Crystal & Symmetry & System & Functional & Remark & Result & experimental value \\
\hline
Mg5Cd3Hf4O16 & C2 & - & a hybrid's calculation of manganese's light (HSE06 ΔSCF on r2SCAN+U's structure, scaled to measurement) & - & Mn²⁺ emission energy 2.44 eV & - \\
Pr5As2O10Cl & C2/m & - & DFT (r2SCAN) & - & formation energy -3.02 eV/atom & - \\
Sc6Hf3C6Sb2 & P-31m & interstitial He & DFT (r2SCAN) & - & binding energy (BE) of one additional He atom -0.41 eV; effective volume of one added helium atom 1.5 Å^3; change in total cell magnetisation on addition of one helium atom 0.00 μB & - \\
BaMnO2 & P3121 & (0001) slab & RPBE & - & H adsorption energy (RPBE) -0.53 eV & - \\
ZnAlSiN3 & I-42d & - & r2SCAN+rVV10 & - & calculated minimum direct band gap 3.78 eV & - \\
Cs12Ag6BiTa5Te24 & F222 & - & r2SCAN+rVV10 & - & ρ 5.52 g/cc; cohesion energy 3.51 eV/atom & - \\
gamma-MnO2 & C2/m & (20-1) surface, on: cation & r2SCAN+U & - & adsorption energy of NH3 at a cation site -1.73 eV & - \\
Sc3B3NH & R-3m & - & DFT (r2SCAN) & - & net spin moment 0.00 μB/atom & - \\
SrSiO2(OH)2 & P212121 & - & DFT (r2SCAN) & - & ρ 3.47 g/cc; signed distance to the hull of all other phases (positive above) -3 meV atom⁻¹; cohesion energy 5.23 eV/atom & - \\
Ac2BeO4 & P21/c & - & DFT (r2SCAN) & - & B0 116 GPa & - \\
Zr13Hg6N8 & P-3m1 & - & DFT (r2SCAN) & - & formation energy -1.25 eV/atom & - \\
NaSrCaInO4 & P2/c & (121) surface & DFT (r2SCAN) & - & surface energy σ 0.69 J/m² & - \\
CsK2SiF7 & P4/mbm & - & r2SCAN+rVV10 & - & V/N 15.5 Å3/atom & - \\
PbPdO2 & Imma & (011) slab & DFT (r2SCAN) & - & ΔE_ads of undissociated H2 at the r²SCAN level -0.56 eV & - \\
LaMn2Ge2 & I4/mmm & - & DFT (r2SCAN) & - & ρ 6.63 g/cc; signed distance to the hull of all other phases (positive above) -131 meV atom⁻¹; electronic density of states at the Fermi level N(EF) 0.42 per eV per atom & - \\
NaBi4ReO10 & P-1 & - & hybrid DFT (HSE06) & - & net spin moment 0.00 μB/atom & - \\
TlNiAlBr6 & P-1 & - & DFT (r2SCAN) & the magnetic order is undecided & largest local moment 1.57 μB; μ0M 0.08 T; energy gain of the FM state over the most stable alternative spin configuration -2 meV per magnetic atom & - \\
Ni5AuB4 & C2/m & - & DFT (PBEsol) & - & formation energy -0.26 eV/atom & - \\
ZnAl2SiN4 & Pmn21 & - & DD-RSH-CAM & - & bandgap calculated with the DD-RSH-CAM functional 6.01 eV & - \\
CaMgS2 & Fd-3m & - & r2SCAN+rVV10 & - & rigidity modulus 47 GPa; Young modulus 115 GPa & - \\
Mg2C3 & Pnnm & - & r2SCAN+rVV10 & - & V/N 12.4 Å3/atom & - \\
Co4Ni4PtAl & Cmmm & (111) surface & DFT (r2SCAN) & - & surface energy σ 2.35 J/m² & - \\
Cd7TlP16 & P1 & - & r2SCANh & - & formation energy -0.16 eV/atom & - \\
SnGe2Si & I-42d & - & r2SCAN+rVV10 & - & ρ 4.96 g/cc; signed distance to the hull of all other phases (positive above) 35 meV atom⁻¹; cohesion energy 4.06 eV/atom & - \\
GeSe & Ama2 & - & r2SCAN+D4 & - & V/N 24.3 Å3/atom & GeSe (Pnma): volume 22.91 Å³/atom (diffraction) \\
In3TeSe3 & R-3 & - & r2SCAN+rVV10 & - & formation energy -0.50 eV/atom & - \\
Tl2CuVSe4 & C2 & - & r2SCAN+rVV10 & - & ρ 6.76 g/cc; signed distance to the hull of all other phases (positive above) 7 meV atom⁻¹; cohesion energy 3.67 eV/atom & - \\
In6S7 & P21/m & - & a search for surface states (r2SCAN) & may differ on a face or cut of like energy & calculated intrusion of empty surface bands into the bulk gap 0.02 eV; calculated in-gap extent of occupied surface states above the bulk VBM 0.00 eV; calculated portion of the bandgap spanned by surface states 0.02 eV & - \\
InGaSeS2 & R-3m & - & HSE06+D3 & - & net spin moment 0.00 μB/atom & - \\
MnSi2 & I4/mmm & (101) slab & DFT (PBEsol) & - & WF 4.76 eV & - \\
Zn2ScAlO5 & P63/mmc & (11-20) slab & DFT (r2SCAN) & - & surface energy σ 1.35 J/m² & - \\
TlW2SbSe6 & Pc & - & HSE06+D3 & - & V/N 22.9 Å3/atom & - \\